DD-r²SCANH with spin-orbit coupling predicts that stannite CCdTS (space group #121) has a calculated energy gap of 0.89 eV. In experiments on it, the band gap is 1.24 eV (stannite, 300 K, direct, average or recommended value).

r²SCAN+rVV10 predicts that TaNb2W2 (space group #63) has a calculated energy gap of 0.00 eV.

r2SCAN gives Ni7Pt3 (space group #25) a calculated energy gap of 0.00 eV.

HSE06 gives YBi15O24 (space group #6) a calculated energy gap of 2.44 eV.

GW (G₀W₀@r²SCAN) gives Mg2ZrO4 (space group #12) (start: r²SCAN) a calculated energy gap of 6.60 eV.

r²SCAN+rVV10 predicts that La2Pt4ZnSi3 (space group #115) has a calculated energy gap of 0.00 eV.

r2SCAN predicts that AcTaO4 (space group Cmc21) has a calculated energy gap of 3.78 eV.

HSE06 predicts that sodium ferrate(IV) (space group #2) has a calculated energy gap of 2.51 eV.

PBEsol gives hexagonal PtSn a calculated energy gap of 0.00 eV. Experiment gives it a band gap of 0 eV (B8_1, a metal, no gap).

PBEsol gives Ba3La8CuF32 (space group #8) a calculated energy gap of 0.62 eV.

an optimally tuned hybrid with spin-orbit coupling predicts that Ag2Ta4O11 (space group #167) has a calculated energy gap of 5.69 eV. When it is measured, the band gap is 3.9 eV (powder).

G0W0 with spin-orbit coupling gives iridarsenite (iridium diarsenide) (space group #14) a calculated energy gap of 1.17 eV. When IrAs2 (P21/c) is measured, the optical gap is 1.0 eV (300 K, direct, approximate).

HSE06 gives Mg2NbN3 (space group #14) a calculated energy gap of 2.22 eV.

HSE06 predicts that RbSeS4 (space group P-1) has a calculated energy gap of 1.78 eV.

HSE06 gives AgCu2PSe4 (space group I-42m) a calculated energy gap of 1.40 eV.

HSE06 gives Bi2I4O13 (space group #19) a calculated energy gap of 4.29 eV.

G0W0 with spin-orbit coupling predicts that Ag8Cd4Si4Te7Se8S (space group #1) has a calculated energy gap of 1.32 eV.

r²SCANh predicts that Al32Ge15CS16 (space group P-4) has a calculated energy gap of 1.82 eV.

G0W0 with spin-orbit coupling predicts that HgCd3Se4 (space group #215) has a calculated energy gap of 1.03 eV.

HSE06 gives SrCaMgP2 (space group #36) a calculated energy gap of 1.83 eV.

HSE06 predicts that ZnScGaO4 (space group #160) has a calculated energy gap of 4.25 eV.

HSE06 gives M-gadolinium niobate a calculated energy gap of 5.25 eV. Measurements on GdNbO4 (C2/c) find an optical gap of 4.93 eV (from a fit that allows for excitons, at an unstated temperature, by diffuse reflectance, on a powder).

r2SCAN predicts that YTOS (space group #139) has a calculated energy gap of 1.14 eV. As measured, Y2Ti2O5S2 (I4/mmm) has a band gap of 1.9 eV (Ruddlesden-Popper type layered perovskite, tetragonal, powder, UV-vis diffuse reflectance spectroscopy).

DD-RSH-CAM with spin-orbit coupling predicts that ScIn3S6 (space group #146) has a calculated energy gap of 2.49 eV.

DD-RSH-CAM with spin-orbit coupling predicts that gasparite-(La) (lanthanum arsenate) has a calculated energy gap of 8.16 eV.

an optimally tuned hybrid with spin-orbit coupling predicts that KPbIO6 (space group #149) has a calculated energy gap of 4.04 eV.

HSE06 gives CuAl3As2Se2 (space group #115) a calculated energy gap of 2.02 eV.

HSE06 gives strontium germanate (space group #14) a calculated energy gap of 5.12 eV. When SrGeO3 (cubic perovskite, Pm-3m) is measured, the band gap is 2.7 eV.

HSE06 gives ZrCuSn2 (space group #129) a calculated energy gap of 0.00 eV.

HSE06 gives antiperovskite Sr3PbO (remark: without spin-orbit coupling) a calculated energy gap of 0.15 eV.

an optimally tuned hybrid gives CO (space group Pnma) a calculated energy gap of 11.55 eV.

r²SCAN+D3 gives TiTe5 (space group #63) a calculated energy gap of 0.00 eV.